* Si8Ge7C (F-43m), +1% (001) biaxial strain: DFT-LDA cell volume per atom 19.3 Å³/atom
* InAl2Ni (P2/m), +1.2% (001) biaxial strain: PET-OMAD-S (machine-learned potential) cell volume per atom 16.6 Å³/atom
* PbGePAs (R3m), at a pressure of 2 GPa: DFT-LDA cell volume per atom 26.6 Å³/atom
* Ni2PdRuSi4 (Pm): SevenNet-0 (machine-learned potential) cell volume per atom 13.3 Å³/atom
* Cd3HgS4 (P-43m): DFT (PBEsol) cell volume per atom 24.9 Å³/atom
* Zn2HgCdS4 (P3m1), at a pressure of 2 GPa: DFT (PBE) cell volume per atom 22.5 Å³/atom
* GaInAsSb (R3m), uniaxial [11-20] strain of +1.5%: DFT (PBEsol) cell volume per atom 28.6 Å³/atom
* Mn4Na4PAs3 (Pmm2): PET-OMat-S (machine-learned potential) cell volume per atom 18.1 Å³/atom
* rock-salt NaF (Fm-3m): DFT (PBE) cell volume per atom 12.9 Å³/atom [observed: volume 12.49 Å³/atom (341 K, diffraction)]
* SnSiGe2 (P2): DFT (PBE) cell volume per atom 21.0 Å³/atom
* MoTaS2Se2 (P3m1): PBE+D3(BJ) cell volume per atom 19.3 Å³/atom
* CoMnSc12Te4 (P-62m), at a pressure of 4 GPa: DFT (PBEsol) cell volume per atom 20.0 Å³/atom